Simulation summary

We ran PBE on Pb₅S₃Te₂ (R3̄m) (+1.6% (0001) biaxial strain) and found that its hole effective mass mh* harmonically averaged over directions is 0.144 mₑ, its E_strain is 3.354 meV atom⁻¹ and its ⟨σ∥⟩ (tension positive) is 1.102 GPa.
When W₃MoO₁₂ (R3̄) (+1% (112̄0) biaxial strain) is calculated with PET-OMAD-S (machine-learned potential), the E_strain is -1.247 meV atom⁻¹ and the ⟨σ∥⟩ (tension positive) is 1.089 GPa.
We ran MACE-MPA-0 (machine-learned potential) on Ba3ZrTi2O9 (Pmm2) (+1% uniaxial strain along [001]) and found that its volume is 14 Å^3/atom.
We ran SevenNet-0+D3(BJ) (machine-learned potential) on Sr₂CdTeO₆ (C2/m) and found that its volume is 14 Å^3/atom.
When PtS₂ (platinum disulfide) (P3̄m1) (+2% biaxial (0001) strain at constant perpendicular cell length) is calculated with PBE+D3(BJ), the E_strain is 12.02 meV atom⁻¹ and the ⟨σ∥⟩ (tension positive) is 5.464 GPa.
We ran PBE on rock-salt vanadium nitride (Fm3̄m) and found that its volume is 9 Å^3/atom. Measurements on it find a volume of 8.82 Å³/atom (293 K, diffraction).
We ran PBE on Zn₃SO₂ (Cmc2₁) (+1% (001) biaxial strain) and found that its length of lattice vector a is 10.54 angstrom, its b lattice parameter is 6.030 angstrom, its c-axis length is 5.573 angstrom, its ρ is 4.879 g cm⁻³, its avg. NN distance rNN is 2.079 angstrom and its minimum distance from Zn to its nearest neighbors is 2.024 angstrom.
We ran PBEsol on Hg₂SSe (Cm) and found that its wavenumber of the lowest-lying optical phonon at the Brillouin zone centre (negative if imaginary) is 19.93 1/cm.
When InBN₂ (Amm2) is calculated with rev-vdW-DF2, the effective mass of electrons is 0.21 mₑ.
When Na₂Li₃F₅ (I4/mmm) (-3% (001) biaxial strain) is calculated with PBE, the E_strain is 6.917 meV atom⁻¹ and the ⟨σ∥⟩ (tension positive) is -3.901 GPa.
When NiSnAs₂ (R3m) ([112̄0] axis strained uniaxially by +1%) is calculated with PBE, the average DOS within approximately ±0.2 eV of the Fermi level is 0.635 states/eV per atom, the average Fermi velocity is 5.109 10⁵ m/s, the E_strain is 0.379 meV atom⁻¹ and the uniaxial tensile stress (negative in compression) is 0.472 GPa.
We ran PET-MAD-S 1.6 (machine-learned potential) on Lu2Y (R-3m) and found that its bulk modulus B0 is 41 GPa.
When ilmenite-type LiNbO3 (R-3) is calculated with PBE (remark: doubtful), the effective mass of electrons is 2.60 mₑ.
We ran r2SCAN on ScInN₂ (R3̄m) (6 GPa) and found that its volume is 12 Å^3/atom.
When WMo₃S₈ (Imm2) is calculated with PBE+D3(BJ), the longest W–neighbour distance in the first coordination sphere is 2.405 angstrom.
We ran LAK on Ge₂BiAsTe₅ (P3m1) (ordering with P3m1 symmetry, 10% of pairs unlike) (remark: doubtful: it includes the strain energy of another functional's geometry) and found that its E − E(P3m1 order, 20% unlike pairs) is 16.99 meV atom⁻¹.
When Cu2InAlO4 (C2/m) is calculated with PBEsol (remark: without LO-TO splitting), the highest Γ-point phonon frequency is 705 1/cm.
We ran PBE on Ho₅NiPb₃ (P6₃/mcm) and found that its length of lattice vector a is 9.135 angstrom and its c-axis length is 6.651 angstrom.
When TiVSi (R3m) is calculated with rev-vdW-DF2 (remark: doubtful: it includes the strain energy of another functional's geometry), the formation energy per atom is -0.1 eV atom⁻¹.
We ran RPBE on WMoSeTe3 (P-3m1) and found that its effective mass of electrons is 0.52 mₑ.
When WMoSe₄ (P6̄m2) is calculated with LDA (remark: without LO-TO splitting), the highest Γ-point phonon frequency is 356 1/cm.
We ran PBE+D3(BJ)+SOC on KNaSe (F-43m) (on the lattice of RbNaSe) and found that its calculated bandgap is 1.9 eV.
We ran PET-OMat-S+D3(BJ) (machine-learned potential) on hexagonal La2O3 (P-3m1) (+1% uniaxial strain along [0001]) and found that its volume is 16 Å^3/atom. In experiments on unstrained La2O3 (Ia-3), the volume is 18.62 Å³/atom (diffraction).
We ran HSE06@PBE on Ga₅AlSb₆ (P31m) and found that its calculated bandgap is 0.7 eV.
When Cd₄SeTe₃ (I4̄2m) is calculated with PBE, the calculated direct band gap is 0.587 eV.
When MgSn3Zn2O6 (Pm) is calculated with PBE+D3(BJ) (remark: doubtful), the effective mass of electrons is 0.81 mₑ.
When Ga₄TeSe₃ (P3m1) is calculated with PBE+D3, the calculated bandgap is 0.5 eV.
When open-framework silicon (Si24) (-3% (100) biaxial strain) is calculated with PBEsol, the longest Si–neighbour distance in the first coordination sphere is 2.359 angstrom and the lattice strain Δd/d0 of the (100) planes is 1.870 %.
When Mg₉Er₂Mn₄Pb₈ (Cm) is calculated with PBE, the volume is 25 Å^3/atom.
When GaY₂N₃ (P3m1) is calculated with MACE-MPA-0 (machine-learned potential), the formation energy per atom is -1.1 eV atom⁻¹.
When CsCl-type rubidium iodide (Pm3̄m) (-2% (001) biaxial strain) is calculated with HSE06@PBE, the calculated bandgap is 4.5 eV. Experiment gives unstrained RbI (rocksalt, Fm-3m) a band gap of 6.1 eV.
When WZ indium phosphide is calculated with SevenNet-l3i5 (machine-learned potential), the GH is 35.39 GPa, the Young's modulus E in the Hill approximation is 88.80 GPa and the ΔE relative to R3̄m is -106.3 meV atom⁻¹. Measurements on InP (F-43m) find a shear modulus of 34.3 GPa (isotropic average of measured elastic constants) and a Young's modulus of 86 GPa.